DFT results

We ran PET-OMat-S (machine-learned potential) on Zn2BC2 [I4/mmm, #139] and found that its average volume per atom is 11 A^3/atom.

When Zr4WCr [P4/mmm, #123] (with the lattice vectors of Ta4WCr) is calculated with BLYP, the D(E) averaged from about 0.2 eV below to about 0.2 eV above E_F is 1.304 states/eV per atom, the degree of spin polarisation around E_F is -6.68 % and the maximum site-projected spin moment is 0.675 μB.

We ran MACE-MPA-0 (machine-learned potential) on Sc2TiAlN [P4/mmm, #123] and found that its average volume per atom is 16 A^3/atom.

We ran DFT (r2SCAN) on ordered Cd0.875Zn0.125Se [P3m1, #156] and found that its reciprocal of the direction-averaged inverse hole effective mass is 0.288 m0.

We ran DFT-PBEsol on Ta2VCo2Ru [C2/m, #12] and found that its lowest q = 0 optical phonon frequency ν_opt (minus sign if imaginary) is 78.42 1/cm.

When YSc2InN4 [Cmmm, #65] ((001) in-plane biaxial strain of +1%) is calculated with hybrid DFT (HSE06), the computed band gap is 1.8 eV.

We ran CHGNet 0.3.0 (machine-learned potential) on Fe5NiGa2 [I4/mmm] (-3% biaxial strain in the (100) plane, other dimensions held) and found that its energy relative to the unstrained structure is 17.82 meV atom⁻¹ and its ⟨σ_∥⟩ (tension positive) is -8.405 GPa.

When BaHfN2 [I-42d, #122] is calculated with DFT (r2SCAN), the average volume per atom is 19 A^3/atom.

When LaH2I [R-3m, #166] is calculated with r²SCAN+D3(BJ), the average volume per atom is 21 A^3/atom.

When SrAgZnAl2 [Imm2] is calculated with PET-MAD-S 1.6 (machine-learned potential), the lowest q = 0 optical phonon frequency ν_opt (minus sign if imaginary) is 84.50 1/cm.

We ran DFT-PBEsol on MnSc2S2Se2 [P1, #1] and found that its average volume per atom is 25 A^3/atom.

We ran TASK on CsRbGeCl4 [I4mm] (+1% uniaxial strain along [110]) and found that its computed lowest direct bandgap is 2.252 eV.

When VRh [P2/m, #10] is calculated with hybrid DFT (HSE06) (remark: without LO-TO splitting), the highest phonon wavenumber at q = 0 (without LO–TO splitting) is 304 1/cm.

When Si6CSn5 [C2] is calculated with DFT-PBEsol, the average volume per atom is 23 A^3/atom.

We ran WC on HfInS [P4/nmm] and found that its D(E) averaged from about 0.2 eV below to about 0.2 eV above E_F is 0.385 states/eV per atom.

We ran DFT (r2SCAN) on RbPtO6I [P312, #149] ((11-20) in-plane biaxial strain of -1.6%) (remark: without LO-TO splitting) and found that its highest phonon wavenumber at q = 0 (without LO–TO splitting) is 673 1/cm.

We ran RPA@r²SCAN on Co2GeS4 [I-42m, #121] and found that its heat of formation is -0.5 eV per atom.

We ran MACE-MPA-0 (machine-learned potential) on Ag2TeI4 [I4/m, #87] and found that its heat of formation is -0.3 eV per atom.

When titanium trisulphide [Cmcm, #63] ((010) in-plane biaxial strain of -1.5%) is calculated with PET-MAD-S 1.6+D3(BJ) (machine-learned potential), the average volume per atom is 18 A^3/atom. As measured, unstrained TiS3 (P21/m) has a volume of 18.12 Å³/atom (293 K, diffraction).

When CaZnO2 [P4/mmm, #123] is calculated with hybrid DFT (HSE06), the VRH shear modulus G is 51.77 GPa, the polycrystalline Young's modulus (Hill) is 135.9 GPa, the stiffness matrix element C11 is 264.9 GPa, the stiffness matrix element C12 is 200.9 GPa, the stiffness matrix element C13 is 12.25 GPa and the stiffness matrix element C33 is 192.9 GPa.

We ran MN15-L on MgSn2S3 [I4/mmm, #139] and found that its reciprocal of the direction-averaged inverse hole effective mass is 0.184 m0.

We ran DFT (LDA) on CaO2 [C2/c] (-4.5% biaxial strain in the (001) plane, other dimensions held) and found that its computed band gap is 2.9 eV.

We ran DFT-PBEsol on ordered Sc0.5Al0.5N [P4/mmm, #123] (remark: without LO-TO splitting) and found that its highest phonon wavenumber at q = 0 (without LO–TO splitting) is 630 1/cm.

We ran DFT-PBEsol on BaLuAgSe3 [Cmcm, #63] and found that its reciprocal of the direction-averaged inverse hole effective mass is 0.360 m0, its VRH shear modulus G is 27.13 GPa, its polycrystalline Young's modulus (Hill) is 69.14 GPa, its Poisson's ratio ν_H in the Hill approximation is 0.274 and its isotropic aggregate V_P is 3.485 km/s.

We ran hybrid DFT (HSE06) on ScSnTe [P4/nmm, #129] (at 1 GPa) and found that its average volume per atom is 25 A^3/atom.

We ran hybrid DFT (HSE06) on In4NPAs2 [R3m, #160] (+2% [1-100] uniaxial strain, lateral dimensions fixed) and found that its computed band gap is 0.0 eV.

When ordered In0.2Al0.8N [Imm2, #44] is calculated with DFT (r2SCAN), the a is 3.162 Å, the b-axis lattice constant is 15.95 Å, the c lattice constant is 4.480 Å, the theoretical density is 4.305 g/cm³, the mean NN distance is 1.909 Å and the shortest Al–neighbor distance in the first coordination shell is 1.879 Å.

When copper(I) tetracyanoborate [P-43m, #215] (-3% axial strain in the [001] direction) is calculated with HSEsol, the average volume per atom is 16 A^3/atom.

We ran DFT (r2SCAN) on Ta4GeSn3 [P-43m] (remark: doubtful) and found that its D(E) averaged from about 0.2 eV below to about 0.2 eV above E_F is 0.834 states/eV per atom.

We ran MACE-MPA-0 (machine-learned potential) on BNT [Imm2, #44] and found that its lowest q = 0 optical phonon frequency ν_opt (minus sign if imaginary) is -98.91 1/cm.

We ran vdW-DF-cx on Sc2PdCu [P4/mmm, #123] and found that its average volume per atom is 17 A^3/atom.

We ran DFT (r2SCAN) on ordered Sr0.5Ca0.5HfO3 [Pmc2_1, #26] and found that its heat of formation is -3.6 eV per atom.